Calculated properties

compound  space group  system  method  remark  result  observed
Ga$_3$NP$_2$  Imm2, #44  (010) face, slab thickness = 21.9 Å  PBEsol  -  ionisation energy 5.24 eV  -
Ru$_3$Cr  P6$_3$/mmc, #194  -  r2SCAN  -  elastic tensor component C$_{33}$ 600.6 GPa; elastic tensor component C$_{44}$ 169.1 GPa; ν$_{VRH}$ 0.273; longitudinal wave velocity of the polycrystalline aggregate 6.961 km s⁻¹; speed of sound (shear waves, polycrystal) 3.890 km s⁻¹; Debye temperature from elastic constants 548.0 K  -
GaTi$_2$C MAX phase  -  $\mathrm{Tl_{Ga}}$, 1-in-8 replacement  r2SCAN+SOC  -  DOS within ~0.4 eV of E$_F$ 0.357 states/eV per atom  -
MoSeTe  P6$_3$mc, #186  $\mathrm{V_{Mo}}^{0}$, 24-atom host supercell, chemical potentials taken from the elemental phases  LDA  doubtful: it includes the strain energy of another functional's geometry  formation energy 3.99 eV  -
SnWS$_4$  Pmmn, #59  freestanding sheet, layer count 3  r2SCAN+rVV10  -  cleaving energy 0.37 J m⁻²  -
Al$_3$Ga$_4$N$_7$  Cm, #8  -  PBEsol  -  arithmetic mean of the Voigt and Reuss shear moduli 110.5 GPa; E$_{Hill}$ 278.6 GPa; ν$_{VRH}$ 0.260; empirically predicted hardness H$_V$ 16.69 GPa  -
gamma-silver sulfoiodide  -  -  optB88-vdW  -  calculated maximum gap around the Fermi energy 0.535 eV; calculated HOMO-LUMO gap 0.535 eV  Ag3SI (β, Pm-3m): optical gap = 1.11 eV (298 K, annealed, photoacoustic spectroscopy)
delta′-dititanium nitride  -  (101) face, slab thickness = 14.9 Å  HSE06  -  calculated band gap 0.00 eV  -
arsenopyrite-type FeAsTe  -  (010) face, slab thickness = 12.1 Å  HSE06  -  ⟨d$_{NN}$⟩ 2.383 angstrom; distance between the top and bottom atomic planes of the slab 11.01 angstrom; separation of the closest pair of atoms 2.290 angstrom  -
(11-20)-oriented CaSnN2 surface  R-3m, rhombohedral  film 13.2 angstroms in thickness  PBEsol  -  calculated band gap 0.47 eV  bulk CaSnN2 (R-3m): band gap = 2.3 eV (UV-vis diffuse reflectance)
Zn$_3$PdRh$_2$  P4/mmm, #123  (101) face, slab thickness = 11.3 Å  r2SCAN  -  work function 4.26 eV  -
Y2Pd5Si2  P4/mmm  neutral Ar interstitial, 36-atom cell  r2SCAN  -  DOS within ~0.4 eV of E$_F$ 0.311 states/eV per atom  -